vdW-DF-C09 gives a sheet of NbMoS4 (Cm) (3 layers) a D(E) averaged from about 0.2 eV below to about 0.2 eV above EF of 0.505 states/eV per atom. DFT (PBEsol) predicts that As on the Ge site in ordered TiSi0.5Ge0.5 (P-6m2) (12.5% As substitution) (remark: doubtful: the average over energy may be far from the value at the Fermi level itself, and can even change the other way) has a D(E) averaged from about 0.4 eV below to about 0.4 eV above EF of 0.606 states/eV per atom. DFT-LDA gives neutral Al on the N site (next to 6 Al) in GaAl2N3 (P-3m1) (24-atom supercell, referenced to the pure elements) an energy of formation of 14.8 eV. DFT (PBE) predicts that a PtNi2(010) slab (P21/m) (film 5.3 angstroms in thickness) has a magnetic moment of 0.7 μB per atom. PET-MAD-S 1.6+D3(BJ) (machine-learned potential) gives YIn3Ga3AlN8 (Pm) an aggregate shear-wave velocity VS of 3.291 km s⁻¹ and a Debye temperature (elastic) of 461.4 K. PET-OMat-S (machine-learned potential) predicts that thortveitite-type cadmium pyrovanadate has a bulk elastic modulus of 81 GPa. DFT (PBE) gives GeSn2SiO8 (Pmmm) a crystal density of 6.035 g/cm^3, an average nearest-neighbour interatomic distance of 1.902 Å, a lattice parameter a of 3.035 Å, a b-axis lattice constant of 6.424 Å, a cell length c of 6.579 Å and a mean separation ⟨d⟩ between silicon and its 6 closest neighbors of 1.874 Å. DFT (PBE) predicts that the (110) surface of AlN (F-43m) (7.8 Å film) has a specific surface energy of 2.2 J m-2. As measured, bulk SiO2 (quartz, P3121) has a band gap of 9.0 eV (approximate). HSE06@PBE gives a (0001)-oriented surface of quartz (silicon(IV) oxide) (P3221) (film 7.3 angstroms in thickness) a computed bandgap of 5.6 eV. DFT (PBE) gives an ordered PdGe0.5Si0.5(110) slab (P4/mmm) (film 4.3 angstroms in thickness) an average nearest-neighbour interatomic distance of 2.543 Å, a vertical distance between the film's topmost and bottommost nuclei of 2.122 Å and a shortest nearest-neighbor distance of 2.465 Å. DFT (PBEsol) gives the (001) surface of ZrAs2 (Pnma) (9.0 Å film) a work function Φ of 4.3 eV. In experiments on MgO (Fm-3m), the volume is 9.44 Å³/atom (diffraction). rSCAN predicts that magnesium monoxide (Fm-3m) has an average volume per atom of 9 A^3/atom. vdW-DF-cx gives a TaWN2(11-20) slab (P-6m2) (film 8.7 angstroms in thickness) a computed bandgap of 0.0 eV. LAK predicts that a neutral C monovacancy in CSi5 (P-6m2) (C-rich limit, 36-atom supercell) (remark: doubtful: it includes the strain energy of another functional's geometry) has an energy of formation of 0.5 eV. DFT (PBEsol) predicts that Ga on the Ge site (site 5 of 9) in ordered Sn0.1Ge0.9 (Cm) (1/27 substitution) (remark: doubtful) has a D(E) averaged from about 0.4 eV below to about 0.4 eV above EF of 0.117 states/eV per atom. vdW-DF-C09 gives CdAg5In2 (I4/mmm) a D(E) averaged from about 0.4 eV below to about 0.4 eV above EF of 0.294 states/eV per atom. PET-OMat-S (machine-learned potential) predicts that CuPt-ordered GaAlAs2 (R3m) has a formation energy of -0.4 eV/atom. rev-vdW-DF2 gives a sheet of 2H-WS2 (P63/mmc) (1 layer) a cleaving energy of 0.4 J m-2. HSE06@PBE predicts that the (100) surface of BaZnAsF (P4/nmm) (8.4 Å film) has a computed bandgap of 1.7 eV. vdW-DF gives a ScInO3(11-20) slab (R3c) (film 8.1 angstroms in thickness) (remark: doubtful: it includes the strain energy of another functional's geometry) a specific surface energy of 1.4 J m-2. Measurements on ZnIn2Te4 (I-4) find a band gap of 1.4 eV (roughly, a direct gap, at an unstated temperature, by optical absorption). rSCAN predicts that ZnIn2Te4 (I-4) has a computed bandgap of 1.3 eV. DFT (PBEsol) gives ordered RuGa0.5Al0.5 (P4/mmm) an average volume per atom of 13 A^3/atom. DFT (PBEsol) gives Ba2Cu2PSb (P-6m2) a D(E) averaged from about 0.4 eV below to about 0.4 eV above EF of 0.243 states/eV per atom. DFT (PBEsol) predicts that Mg4Ge4SN7 (P1) (far pair) has a lattice parameter a of 7.767 Å, a b-axis lattice constant of 7.817 Å, a cell length c of 8.614 Å and a closest separation of the S atom pair of 5.279 Å. DFT (PBEsol) gives WSiGe (Pmmn) (remark: doubtful: it includes the strain energy of another functional's geometry) a formation energy of -0.2 eV/atom. PET-OMat-S (machine-learned potential) gives Hf2Nb3CN4 (Cm) an average volume per atom of 11 A^3/atom. PBE+D3(BJ) predicts that SO6I2 (C2/c) (remark: doubtful) has a formation energy of -0.9 eV/atom. Experiment gives Si3N4 (amorphous) an electron affinity of 2.1 eV. PBE+D3 predicts that a β-trisilicon tetranitride(0001) slab (film 7.3 angstroms in thickness) has an EA of 3.9 eV. DFT (PBEsol) predicts that the (100) surface of HfTiO4 (Pmma) (3.9 Å film) has a specific surface energy of 0.8 J m-2. DFT (PBE) gives a CsCl-type ZrOs(110) slab (film 7.0 angstroms in thickness) a work function Φ of 4.4 eV. HSE06 hybrid DFT gives M'-LuTaO4 (P2/c) a computed bandgap of 5.7 eV. DFT (PBEsol) gives the (001) surface of CoNiAs2 (Pnnm) (3.6 Å film) a work function Φ of 4.9 eV.